Simulation summary

Sn2Si4GeC in Pm, No. 6 / HSE06 / computed band gap: 0.00 eV
Al2CuAg3, slab cut parallel to the (110) plane, roughly 9 angstroms thick, using the ordered phase's crystallographic axes, outermost silver atoms replaced by iridium / HISS / computed band gap: 0.00 eV
NiInO3 in Pnma, No. 62 / r²SCAN+rVV10 / computed band gap: 0.00 eV
Co16Ru3FeZr4 in P-43m, No. 215 / PBEsol+DMFT / computed band gap: 0.00 eV
GaVO2(11-20) surface in R-3m, No. 166, slab thickness = 6.9 Å / PBEsol / computed band gap: 0.00 eV
GaAuPd2Sc4 in R-3m, No. 166 / HSE06 / computed band gap: 0.00 eV
AlNi2Mg(1 1 0) surface in P4/mmm, No. 123, slab thickness = 4.1 Å / r2SCAN / computed band gap: 0.00 eV
BeP2 in C2/c / HISS / computed band gap: 1.91 eV
Te in P3121, (0001) surface, 6.0 Å film / LDA / computed band gap: 0.49 eV; vs experiment: bulk Te (P3121): band gap 0.33 eV
SnZr3, slab cut parallel to the (001) plane, thickness ~10 Å, Ge replacing the outermost Sn atoms / HSE06 / computed band gap: 0.00 eV
CuAl2-type Ta2Ni in I4/mcm, (100) surface, 12.3 Å film / HSE06 / computed band gap: 0.00 eV; vs experiment: bulk Ta2Ni (C16, I4/mcm): band gap 0 eV (a metal, no gap)
tetragonal potassium borohydride(1 0 0) surface, slab thickness = 4.6 Å / PBEsol+D3(BJ) / computed band gap: 6.07 eV
Co6ScGe6 in P6/mmm, No. 191 / HSE06 / computed band gap: 0.00 eV
ordered Zr0.75Ti0.25S2 in R-3m, No. 166, 2D sheet, 2L / LDA / computed band gap: 0.45 eV
Lu3InS2O4 in P1 / HSE06 / computed band gap: 3.65 eV
Ag2SbAsSe2 in Pmn21, No. 31 / r2SCAN / computed band gap: 0.00 eV
AgTeI(0 1 0) surface in C2/m, No. 12, slab thickness = 8.4 Å / HSE06 (remark: doubtful: a missing or small moment may come from starting with too little spin, or none) / computed band gap: 0.00 eV
MgPbBr4 in P2/m / HISS / computed band gap: 4.06 eV
W2TaS4Se2 in Cm, No. 8 / r²SCAN-L / computed band gap: 0.00 eV
ZnSiAsP in I212121, No. 24 / DSH / computed band gap: 1.83 eV
Co3Ga2Al in P4/mmm, (110) surface, 4.0 Å film / r2SCAN / computed band gap: 0.00 eV
Zr4Ru in I4/m / PBEsol / computed band gap: 0.00 eV
ScAu2AgGa2 in P-3m1, (11-20) surface, 4.4 Å film / r2SCAN / computed band gap: 0.00 eV
TiNbAu in P4/nmm, (001) surface, 9.2 Å film / HSE06 / computed band gap: 0.00 eV
Cu2PdHf2(1 0 1) surface in P4/mbm, No. 127, slab thickness = 12.3 Å / vdW-DF / computed band gap: 0.00 eV
SrMnSi in P4/nmm / HSE06 / computed band gap: 0.00 eV
InPd2BaGe(1 0 0) surface in P4/nmm, No. 129, slab thickness = 9.0 Å / HSEsol / computed band gap: 0.00 eV
Cd6HgMgS4Se4 in Pm, No. 6 / HSE06 / computed band gap: 1.59 eV
InAu3Sb2(1 0 0) surface in I4/mmm, No. 139, slab thickness = 4.0 Å / HSE06 / computed band gap: 0.00 eV
La2BaSe3(10-10) surface in P-3m1, No. 164, slab thickness = 15.0 Å / HSE06 / computed band gap: 0.00 eV
In2MgAs2, slab cut parallel to the (10-10) plane, roughly 10 angstroms thick, using the ordered phase's crystallographic axes, outermost indium atoms replaced by aluminum / PBEsol / computed band gap: 0.00 eV
SnSrS2 in Pmn21, No. 31 / HSE06 / computed band gap: 0.92 eV